Simulation summary

[PET-OMAD-S (machine-learned potential)] AsGa2P2Sb (Imm2): volume = 22.2 Å^3/atom
[PET-OMat-S (machine-learned potential)] S2Se2TiZr, 2D slab, uniaxial strain of +1% parallel to the shortest primitive vector: total energy per atom referenced to zero strain = 0.731 meV atom⁻¹, σ_2D (uniaxial, tensile positive) = 0.618 N/m
[PBE+U] Cr3MgO8Zn (P6_3mc): a-axis lattice constant = 5.868 Å, unit cell dimension c = 9.515 Å
[LDA] BiSbSe3, 2D slab, strained +4.8% along both in-plane axes: lowest ω_opt(Γ) (< 0 if imaginary) = 46.44 cm⁻¹
[SevenNet-l3i5 (machine-learned potential)] RbB3C5 (Amm2): lowest ω_opt(Γ) (< 0 if imaginary) = 51.42 cm⁻¹
[PBE] F4GaK (I-4m2): enthalpy of formation = -2.67 eV atom⁻¹
[r²SCAN] IInS4Ti2 (P4/mmm): density of states within about 0.2 eV of the Fermi energy = 0.753 states/eV per atom
[GLLB-SC] HfO8TiZr2 (Pm), [100] axis strained uniaxially by +3.6%: theoretical lowest direct bandgap = 6.006 eV
[PBEsol] tetragonal rutile O2Sn: polycrystalline shear modulus in the Voigt-Reuss-Hill approximation = 71.73 GPa, Hill-averaged Young's modulus = 190.2 GPa [experimental value: shear modulus 101.7 GPa, Young's modulus 233 GPa]
[LDA] In4Se3S (P3m1), +1.2% biaxial strain in the (0001) plane (remark: doubtful: the gap is so narrow that the bands may be crossed or inverted): theoretical VBM–CBM gap = 0.05 eV
[r²SCAN] rock-salt NZr (Fm-3m): electronic DOS g(E_F) = 0.333 states/eV per atom, average v_F = 10.31 10⁵ m/s, polycrystalline shear modulus in the Voigt-Reuss-Hill approximation = 161.5 GPa, Hill-averaged Young's modulus = 402.4 GPa, second-order elastic constant C11 = 559.8 GPa, second-order elastic constant C12 = 116.2 GPa [experimental value: shear modulus 160 GPa, Young's modulus 510 GPa (fcc), C11 471 GPa (295 K, neutron scattering), C12 88 GPa (rock salt)]
[LDA] fluorite-type PtAl2 (Fm-3m): lowest ω_opt(Γ) (< 0 if imaginary) = 244.9 cm⁻¹
[LDA] Cs3O8Ta (I-42m): volume = 17.2 Å^3/atom
[PBEsol] Ga2Li2Sr (I4/mmm), (001)-plane biaxial strain: +3%: volume = 22.3 Å^3/atom
[rev-vdW-DF2] AlBi2FeO6 (Pmm2) (remark: not the ground state): net spin moment = 0.50 μB per atom
[optB88-vdW] AuAgSc2 (Fm-3m): theoretical VBM–CBM gap = 0.00 eV